ordered Cd0.5Mg0.5S0.75Te0.25 (R3m, no. 160) | GW (G₀W₀@r2SCAN) | computed min. direct gap: 1.455 eV
LaAsO4 (I4_1/amd, no. 141) | HSE06 | computed min. direct gap: 6.124 eV
LaAgOS (Cmme, no. 67), on the lattice of LaAuOS | HISS+SOC | computed min. direct gap: 3.048 eV
Ba2PbSnSe3S (Pm, no. 6) | PBEsol | computed min. direct gap: 1.185 eV
CdHfO3 (R-3, no. 148) | r²SCAN | computed min. direct gap: 3.716 eV
Sc2SnSe4 (C2/m, no. 12) | PBEsol (remark: doubtful: the gap is so narrow that the bands may be crossed or inverted) | computed min. direct gap: 0.661 eV
CdAl4Sb4Se (R3m, no. 160) | rSCAN | computed min. direct gap: 1.175 eV
Sr2PbO4 (I4/mmm), on the lattice of Sr2GeO4 | AM05 | computed min. direct gap: 3.432 eV; vs experiment: Sr2PbO4 (Pbam): optical gap 1.75 eV (roughly, at room temperature, by diffuse reflectance, on a powder)
2H-CrS2, +5.4% shear strain between [11-20] and [0001] | r²SCAN | computed min. direct gap: 1.055 eV
lithium niobate-type MgTiO3, -0.5% uniaxial strain along [0001] | DD-r2SCANH | computed min. direct gap: 5.785 eV; vs experiment: unstrained MgTiO3 (geikielite, R-3): band gap 3.7 eV
In4Al2AsSb5 (P3m1, no. 156), +2% biaxial strain in the (0001) plane, other dimensions held | HSE06 | computed min. direct gap: 0.217 eV | E(ε) − E(0): 9.349 meV per atom | average in-plane normal stress (+ tensile, − compressive): 2.258 GPa
ordered Ga0.25Al0.75N (P3m1, no. 156), at 20 GPa | r²SCAN | computed min. direct gap: 4.531 eV; vs experiment: Ga0.25Al0.75N (alloy, wurtzite, P63mc): band gap 5.25 eV (film, 300 K, deep-UV photoluminescence)
YCd2PO6 (R-3, no. 148) | evGW0@r2SCAN | computed min. direct gap: 3.946 eV
Rb4HgP2 (R-3m, no. 166) | GW (G₀W₀@r2SCAN) | computed min. direct gap: 1.860 eV
Pb2Ti3O8 (C2/m, no. 12) | SCAN0 | computed min. direct gap: 4.113 eV
GaAl2PSb2 (Imm2, no. 44) | HSE06 | computed min. direct gap: 1.279 eV